WN(10-10) surface (space group P6_3/mmc), slab thickness = 4.9 Å / DFT-PBE (remark: doubtful: it includes the strain energy of another functional's geometry) / surface energy γ 0.8 J/m²
1T-SnS2, substitutional Al impurity at the Sn site (Al_Sn), (0001)-oriented, in-plane biaxial strain of -1.2%, 1 of 9 sites doped / DFT-PBE (remark: doubtful: it includes the strain energy of another functional's geometry) / substitution energy -0.3 eV
AlTaO4(001) surface (space group C2/m), slab thickness = 12.3 Å / HSE03 / calculated electronic band gap 5.3 eV
B3 AlP, neutral P vacancy (V_P), 54 atoms/cell / DFT-r2SCAN (remark: doubtful: the moment doesn't fit the electron count, so bands are partly filled on this k-mesh) / calculated largest gap near E_F 1.314 eV / calculated occupied-unoccupied gap 0.000 eV; vs experiment: undoped AlP (zincblende, F-43m): band gap 2.49 eV (0 K, indirect)
NaBiTi2O6 (space group R3) / DFT-r2SCAN / a 5.462 Å / c-axis lattice parameter 13.64 Å
Ti2CO(11-20) surface (space group R-3m), slab thickness = 4.5 Å / DFT-PBEsol / surface energy γ 3.0 J/m²
Ga2Al2P3As(010) surface (space group Cm), slab thickness = 7.9 Å / HSE06@PBE / ionization potential (IP) 5.9 eV
Sc2SeTeS, two-dimensional structure / LAK (remark: doubtful) / ionization potential (IP) 5.9 eV
HfZrS4 (space group P-3m1), substitutional Nb impurity at the Zr site (Nb_Zr), 1-in-9 replacement / DFT-HSE06 / calculated occupied-unoccupied gap 0.692 eV / maximum site-projected spin moment 0.589 Bohr magnetons
Cu, (001) thin film, thickness ~7 Å, Al replacing the outermost Cu atoms / WC / density of electronic states g(E) within roughly 0.2 eV on either side of the Fermi level 0.481 states/eV per atom
PtSb2(11-20) surface (space group P-3m1), slab thickness = 5.9 Å / DFT-PBEsol / surface energy γ 1.0 J/m²
LiGeSi (space group R3m), (11-20) surface, 11.6 Å film / r2SCAN+D3(BJ)-ATM / density of electronic states g(E) within roughly 0.2 eV on either side of the Fermi level 0.298 states/eV per atom
Ta2NbC3(10-10) surface (space group P-3m1), slab thickness = 8.2 Å / revPBE (remark: doubtful: it includes the strain energy of another functional's geometry) / surface energy γ 3.2 J/m²
L12 PdAu3(111) surface (space group Pm-3m), slab thickness = 9.5 Å / DFT-PBEsol (remark: doubtful) / density of electronic states g(E) within roughly 0.2 eV on either side of the Fermi level 0.401 states/eV per atom
β-BiI (space group C2/m) / PBE+D3(BJ) / a 14.47 Å / cell parameter along the b axis 4.374 Å / c-axis lattice parameter 10.57 Å; vs experiment: a = 14.251, b = 4.43, c = 19.976 Å (single crystal, 300 K, single-crystal X-ray diffraction, on the paper's own axes)
RuCoSi2 (space group P2_1) / SevenNet-l3i5 (machine-learned potential) / G_VRH 68.94 GPa / isotropic Young's modulus in the Voigt–Reuss–Hill (VRH) scheme 184.8 GPa